Computed values

InBN$_2$ in I-42d, tetragonal by HSE06 -> theoretical max. energy gap near E$_F$ 3.051 eV, theoretical electronic gap between occupied and empty levels 3.051 eV
Pd2SnP in Pnma, (001) surface, 13.6 Å film by r2SCAN (remark: doubtful) -> density of states within about 0.2 eV of the Fermi energy 0.360 states/eV per atom
GaPt$_2$Mg$_4$Si in P-6m2, hexagonal, neutral platinum monovacancy (next to 3 Ga), cell size N$_{atoms}$ = 32 by optB88-vdW -> density of states within about 0.4 eV of the Fermi energy 0.211 states/eV per atom
Zr2NbSi2 in P4/mbm by HSE06 -> density of states within about 0.2 eV of the Fermi energy 0.323 states/eV per atom
GaIn$_2$Mg$_7$ in P3m1, trigonal, neutral gallium monovacancy, cell size N$_{atoms}$ = 70 by BEEF-vdW -> density of states within about 0.4 eV of the Fermi energy 0.374 states/eV per atom
beta-copper gallium oxide, lead atom occupying a gallium lattice site, on 1 of 8 sublattice sites by HSE06 (remark: doubtful: the cell isn't fully relaxed) -> theoretical max. energy gap near E$_F$ 1.422 eV, theoretical electronic gap between occupied and empty levels 1.422 eV, total spin moment m$_s$ of the cell 1 μ_B, maximum local spin moment 0.701 μ_B [observed: undoped CuGaO2 (Pna21): band gap 1.47 eV (powder, diffuse reflectance absorption edge)]
FrRb2TaTe4 in I-42m, (100) surface, 8.7 Å film by HISS -> electron affinity 3.13 eV
MnPt2Al4 in R-3m, (0001) surface, 13.5 Å film by BEEF-vdW (remark: doubtful: it includes the strain energy of another functional's geometry) -> γ$_{surf}$ 1.49 J m-2
(010) Mo$_2$BaF$_8$ surface in Immm, orthorhombic, thickness t = 8.3 Å by r2SCAN (remark: not the ground state) -> ionization energy 5.46 eV
HfTi3Ge2Si6 in C2, neutral Ge vacancy (10-fold site), 36-atom cell, from the pure elements by MACE-MPA-0 (machine-learned potential) -> formation energy 1.52 eV
ordered Zr$_{0.75}$Ti$_{0.25}$N in I4/mmm, tetragonal, hafnium atom occupying a zirconium lattice site (site 1 of 2), 16.7% Hf substitution by r2SCAN+SOC -> density of states within about 0.4 eV of the Fermi energy 0.375 states/eV per atom
SrCuBi in P4/nmm, Ba substituting for Sr, 25% Ba by r2SCAN -> unit-cell edge length a 4.744 Å, lattice constant c 7.514 Å, mean dopant-site bond length (CN = 10) 3.484 Å, volume change per atom 3.390 %
W$_6$Ti in R-3m, rhombohedral, neutral tungsten monovacancy (next to 3 Ti and 11 W), 28-site supercell, μ_Ti at the Ti-rich limit by HSE06 (remark: doubtful: it includes the strain energy of another functional's geometry) -> formation energy 5.45 eV
Cd3Zn2S5, (100) film, about 8 Å thick ({110} on the underlying cubic axes) by sX-LDA -> ionization energy 6.78 eV
Li2BaCd2Si2 in C2/m by PBEsol -> theoretical band gap 0.00 eV
Y3CBi in P63/mmc by r2SCAN+SOC -> density of states within about 0.2 eV of the Fermi energy 0.983 states/eV per atom
(110) Cu$_2$Y$_3$ surface in Cmmm, orthorhombic, thickness t = 12.7 Å by LDA (remark: doubtful: it includes the strain energy of another functional's geometry) -> γ$_{surf}$ 1.32 J m-2
MgCa$_2$S$_3$ in P-3m1, trigonal by r2SCAN+rVV10 -> formation energy from the elements -2.26 eV per atom
Au2Ag3Zn6 in C2/m by v2-sregTM (remark: doubtful) -> density of states within about 0.4 eV of the Fermi energy 0.301 states/eV per atom
Ag$_3$Co$_5$ in Cmmm, orthorhombic by HISS -> theoretical band gap 0.00 eV
Zn$_2$Pd$_3$Nb in P4/mmm, tetragonal, titanium atom occupying a niobium lattice site, on 1 of 4 sublattice sites by HSE06 -> substitutional energy -0.34 eV
(010) Pt$_3$FeV$_2$ surface in Cmmm, orthorhombic, thickness t = 11.3 Å by PBEsol (remark: not the ground state; doubtful) -> magnetic moment per atom 0.10 μB per atom
CuTa$_3$ in Pm-3n, cubic, niobium atom occupying a tantalum lattice site, on 1 of 24 sublattice sites by r2SCAN -> density of states within about 0.4 eV of the Fermi energy 1.098 states/eV per atom
galaxite (manganese aluminate) by PBEsol (remark: not the ground state) -> Debye temperature derived from elastic moduli 680.8 K
Ga$_4$In$_3$AsSb$_6$ in Cm, monoclinic, neutral gallium monovacancy (site 3 of 4), cell size N$_{atoms}$ = 42 by CAM-B3LYP -> theoretical electronic gap between occupied and empty levels 0.000 eV
Sr$_3$AsBi in Pmmn, orthorhombic by PET-MAD-S 1.6 (machine-learned potential) -> arithmetic mean of the Voigt and Reuss shear moduli 20.90 GPa, isotropic Young's modulus in the Voigt–Reuss–Hill (VRH) scheme 51.52 GPa, VRH Poisson's ratio 0.233, polycrystalline longitudinal elastic wave velocity v$_l$ 3.475 km/s, polycrystalline shear wave velocity 2.051 km/s, Debye temperature derived from elastic moduli 203.8 K
SnCu$_2$ in P4/nmm, tetragonal, indium atom occupying a tin lattice site, on 1 of 8 sublattice sites by HSE06 (remark: doubtful: it includes the strain energy of another functional's geometry) -> substitutional energy 0.06 eV
Ruddlesden–Popper Sr3Ti2O7 in I4/mmm, Mn substituting for Ti, 1 in 8 by DD-r2SCANH -> theoretical max. energy gap near E$_F$ 3.595 eV, theoretical electronic gap between occupied and empty levels 3.595 eV, total spin moment m$_s$ of the cell 3 μ_B, maximum local spin moment 2.753 μ_B [observed: undoped Sr3Ti2O7 (I4/mmm): band gap 3.22 eV (powder, photoelectrochemical photocurrent spectrum)]
Rb9BaCu2Sb4 in P1, far pair by PBEsol -> shortest Ba–Ba distance 5.281 Å
Ga3Al2N2As3 in Cm, Be substituting for Al (next to 2 N), 1 in 8 by PBEsol (remark: doubtful) -> substitutional energy 0.90 eV
Ta$_3$HfC$_2$ in P6$_3$/mmc, hexagonal by r2SCAN+rVV10 -> density of states within about 0.4 eV of the Fermi energy 0.548 states/eV per atom
(11-20) In$_3$Ag surface in P-6m2, hexagonal, thickness t = 6.5 Å by r2SCAN+D3(BJ) (remark: doubtful: the cells may differ in a second way, such as a distortion that only some of them made, so their differences needn't come from the stated change) -> E$_{vac}$ − E$_F$ 4.05 eV